Calculations on Pt5SiSb in P4/mmm with r²SCAN yield a shear modulus of 26.1 GPa and a Young's modulus of elasticity of 75 GPa.

Calculations on Be2CrF6 in C2/m with r²SCAN+U yield a theoretical density of 2.47 g/cc and a decomposition energy (negative if stable) of 49 meV atom⁻¹.

With r²SCAN, we obtain for LaPd3O6 in C2/m a theoretical density of 6.26 g/cc, a decomposition energy (negative if stable) of 204 meV atom⁻¹ and a cohesive energy Ec of 4.49 eV/atom.

Calculations on CuCoF6 in C2/m with r²SCAN+U yield a highest magnetic moment on any atom of 3.08 μB, a net magnetization of 0.00 T and an energy gain of the FM state over the most stable alternative spin configuration of -195 meV per magnetic atom.

Calculations on CrMo(PO4)2 in C2/m with r²SCAN yield a magnetization M of 0.00 μ_B/atom.

With the Hubbard-I limit (on PBEsol, with multiplets scaled to measurement), we obtain for YbPO4 in Cmcm a valence-band-to-4f charge-transfer energy of 3.9 eV and a mean lanthanide oxidation state in the Hubbard-I limit of 3.

Calculations on LiBi3O4Cl2 in Amm2 with r²SCAN yield an average volume per atom of 18.1 Å^3/atom.

Calculations on SrCa(CO3)2 in P21/m with r²SCAN yield a calculated electronic band gap of 5.46 eV.

With GGA-PBE, we obtain for Eu2Nb5O9 in P4/mmm a magnetization M of 0.86 μ_B/atom.

Calculations on SnTcO4 in I41md with r²SCAN yield a formation energy of -1.75 eV/atom.

Calculations on RbTaTe3 in P63/mmc with r²SCAN yield an average volume per atom of 35.7 Å^3/atom.

With r²SCAN+D4, we obtain for YCI in C2/m a theoretical density of 5.07 g/cc, a decomposition energy (negative if stable) of -20 meV atom⁻¹ and a density of states at the Fermi level of 0.34 per eV per atom.